Computed values

At the r2SCAN level, EuSrSe2 [P4/mmm, tetragonal] shows a net magnetic moment μ of 1.75 Bohr magnetons per atom. In experiments on Nb5N6 (P63/mcm), a = 5.193, c = 10.38 Å (diffraction). At the PBE level, Nb5N6 [P63/mcm, hexagonal] shows a lattice parameter a of 5.225 Å, a lattice constant c of 10.40 Å, a mass density of 7.407 g/cm^3 and an average nearest-neighbor distance ⟨d_NN⟩ of 2.156 Å. At the r2SCAN+rVV10 level, YAlBN3 [Cmcm, orthorhombic] shows a direction-averaged hole mass m_h (harmonic mean) of 0.868 mₑ. According to LDA, HMnO2 [P21/c, monoclinic] (uniaxial strain ∥ [100]: +3%) has a net magnetic moment μ of 0.50 Bohr magnetons per atom. At the PBEsol level, CdZn4S5 [R3m] shows a cell volume per atom of 20.3 Å^3/atom. According to PBE, LaCo3Ni2In [P63/mmc] has a cell volume per atom of 15.2 Å^3/atom. According to PET-OMat-S (machine-learned potential), Hf3Si3N8 [Pm, monoclinic] (remark: without LO-TO splitting) has a highest phonon wavenumber at q = 0 (without LO–TO splitting) of 950 1/cm. According to HSE06@PBE, BiSbO4 [P21/c, monoclinic] (under biaxial strain of -3% in the (001) plane) has a calculated E_gap of 2.78 eV. At the PBEsol level, Ba2BiNbO6 [P4/mmm] (at 4 GPa) shows a volume change of -2.862 %. At the PBE level, CoCuAl2 [P4/mmm, tetragonal] (uniaxial strain ∥ [100]: -0.75%) shows a net magnetic moment μ of 0.12 Bohr magnetons per atom. At the PBE0@PBE level, β-Ge3N4 [P63/m] shows a calculated smallest direct gap of 4.338 eV. At the PBEsol level, GdYN2 [P-6m2, hexagonal] (at 15 gigapascals) shows a cell volume per atom of 15.6 Å^3/atom. At the PBE level, MnPdCo2 [P4mm, tetragonal] (uniaxial strain ∥ [001]: +1.5%) shows an average lateral strain of -0.731 %. According to LDA, HgAl2CSi [P3m1] (at 3 GPa) has a cell volume per atom of 15.9 Å^3/atom. At the r2SCAN level, Rb2MnC2O6 [Fdd2, orthorhombic] shows a maximum spin magnetic moment on a single atom of 4.540 Bohr magnetons. According to PBEsol, delafossite CuAlO2 [R-3m, rhombohedral] (+1.6% equibiaxial strain in (0001), other strain components zero) has a ΔE vs. the undeformed cell of 5.358 meV atom⁻¹ and an average of the two in-plane principal stresses (tension taken as positive) of 5.620 GPa. At the PBE level, Ga3PAs2 [Imm2] (-2.25% uniaxial strain along [001]) shows a d_max from As to its first coordination shell of 2.480 Å and an average lateral strain of 0.694 %. At the revPBE level, a sheet of CoBr2 (+2.4% uniaxial strain along a shortest lattice vector, other dimensions held) shows an ionization potential (IP) of 5.74 eV. At the PBEsol level, MgCu6Zn [P4/mmm, tetragonal] (under biaxial strain of -0.8% in the (110) plane) shows a cell volume per atom of 12.2 Å^3/atom. At the LDA level, RbTiSSe [Pmm2, orthorhombic] shows a net magnetic moment μ of 0.23 Bohr magnetons per atom. According to LDA, LiBiHf2O6 [P4/mmm] (remark: doubtful: it includes the strain energy of another functional's geometry) has a ΔH_f of -2.88 eV per atom. At the HSE06@PBE level, In2SeS [Pm, monoclinic] (uniaxial strain ∥ [100]: -3%) shows a calculated smallest direct gap of 1.352 eV. At the rev-vdW-DF2 level, Ge2Au2Te5 [P-3m1] (-1.6% uniaxial strain along [1-100]) shows an average lateral strain of 0.578 %. At the PW91 level, Zr4Al2CN [P-3m1] (remark: doubtful: it includes the strain energy of another functional's geometry) shows a ΔH_f of -0.94 eV per atom.